Computed values

## Ag3Co3Al (R3m), spins ferromagnetic
GGA-PBEsol results
ΔHf: 0.2 eV atom⁻¹

## Ag10Au2In3Bi (Pmmm)
r²SCAN results
ΔHf: 0.0 eV atom⁻¹

## BeHg4Te5 (I-4), +0.8% biaxial strain in the (001) plane
PET-OMat-S (machine-learned potential) results
ΔE vs. the undeformed cell: 0.525 meV/atom
average in-plane stress (tensile positive): 0.320 GPa

## hexagonal graphite (carbon)
GFN1-xTB (tight binding) results
average volume per atom: 9 Å³/atom
experiment: volume 8.82 Å³/atom (diffraction)

## monoclinic InGeSb (Cm, #8)
PET-OMat-S (machine-learned potential) results
ΔHf: 0.1 eV atom⁻¹

## orthorhombic AlB4N5 (Imm2, #44)
GGA-PBEsol results
extinction coefficient κ (λ = 193 nm): 0.081

## orthorhombic Au2SnSb (Imma, #74)
LDA results
remark: doubtful: it includes the strain energy of another functional's geometry
ΔHf: 0.1 eV atom⁻¹

## orthorhombic Pt4In (Imma, #74)
GGA-PBEsol results
remark: doubtful
density of states within about 0.2 eV of the Fermi energy: 0.592 states/eV per atom

## rhombohedral Ti3Te4 (R-3, #148)
GGA-PBEsol results
remark: without LO-TO splitting
highest phonon wavenumber at q = 0 (without LO–TO splitting): 281 cm-1

## In3GaN3Sb (P3m1)
HSEsol results
density of states within about 0.2 eV of the Fermi energy: 0.141 states/eV per atom

## orthorhombic Hf2ZrVN4 (Pmmm, #47)
MS1 results
density of states within about 0.2 eV of the Fermi energy: 0.251 states/eV per atom
spin polarization near the Fermi level: -10.47 %
highest spin moment of any atom: 2.109 μB

## AlBNP (C2/m), at 5 GPa
LDA results
conduction-band effective mass: 0.47 mₑ

## Ba3GaO4F (I4/mcm)
r²SCAN results
directionally averaged hole effective mass (harmonic mean): 2.755 mₑ

## Zr2BAs (Cmcm)
GGA-PBEsol results
Debye temperature from elastic constants: 487.1 K

## SnPt3S8 (C2/m), -1.2% biaxial strain in the (100) plane
TM results
computed lowest direct bandgap: 1.194 eV

## monoclinic CoRhAs2 (P2_1/m, #11)
RPA@r²SCAN results
ΔHf: -0.4 eV atom⁻¹

## K2InBiI6 (R3)
r²SCAN results
computed energy band gap: 1.4 eV

## orthorhombic K2Li4SbAs (Pmm2, #25), +0.75% biaxial strain in the (001) plane
MACE-MPA-0 (machine-learned potential) results
ΔE vs. the undeformed cell: 0.472 meV/atom
average in-plane stress (tensile positive): 0.387 GPa

## orthorhombic Hg8S3O2SeTe2 (Pmm2, #25)
GGA-PBEsol results
remark: doubtful
extinction coefficient κ (λ = 589 nm): 1.156

## cubic LiGa3 (Pm-3m, #221)
r²SCAN results
average volume per atom: 16 Å³/atom

## orthorhombic WCrNi (Imma, #74), -1% biaxial strain in the (010) plane
GGA-PBEsol results
density of states within about 0.2 eV of the Fermi energy: 1.107 states/eV per atom
ΔE vs. the undeformed cell: 3.615 meV/atom
average in-plane stress (tensile positive): -4.670 GPa

## Mg2Cd2S3Te (R3m)
HSE results
computed lowest direct bandgap: 1.396 eV

## tetragonal CsKCu2C4 (P4/mmm, #123), on the lattice of KRbCu2C4
HSE results
computed lowest direct bandgap: 2.712 eV
median optical transition energy E_med: 6.010 eV

## orthorhombic IrCoNi2Al4 (Amm2, #38)
OFR2 results
magnetization M: 0.1 μ_B/atom